{"formula": "orthorhombic rubidium tin oxide Rb₂SnO₂", "sg": "No. 19", "case": "biaxially strained by -1% in the (001) plane", "xc": "DFT (PBE)", "cell volume per atom [Å^3/atom]": 25, "lab value": "unstrained Rb2SnO2 (P212121): volume = 24.10 Å³/atom (diffraction)"}
{"formula": "Hf3NbO8", "sg": "I-42m", "xc": "r2SCAN meta-GGA", "cell volume per atom [Å^3/atom]": 11}
{"formula": "cubic Cu-Au-Al compound Cu₂AuAl", "sg": "No. 225", "case": "5 GPa", "xc": "DFT (PBE)", "cell volume per atom [Å^3/atom]": 14}
{"formula": "rhombohedral In₆GaTe₆Se", "sg": "No. 160", "case": "biaxially strained by +2% in the (0001) plane", "xc": "PET-MAD-S 1.6 (machine-learned potential)", "cell volume per atom [Å^3/atom]": 30}
{"formula": "cubic Li-Ir-Cd compound Li₂IrCd", "sg": "No. 216", "xc": "optB86b-vdW", "cell volume per atom [Å^3/atom]": 16}
{"formula": "tetragonal tin silicide SnSi₅", "sg": "No. 119", "case": "-3.6% uniaxial strain parallel to [100]", "xc": "GFN1-xTB (tight binding)", "cell volume per atom [Å^3/atom]": 23}
{"formula": "hexagonal AlBN₂", "sg": "No. 187", "xc": "PBE+D3", "cell volume per atom [Å^3/atom]": 12}
{"formula": "orthorhombic ordered Sn₀.₅Si₀.₅O₂", "sg": "No. 65", "case": "biaxially strained by -0.75% in the (001) plane", "xc": "rev-vdW-DF2", "cell volume per atom [Å^3/atom]": 10}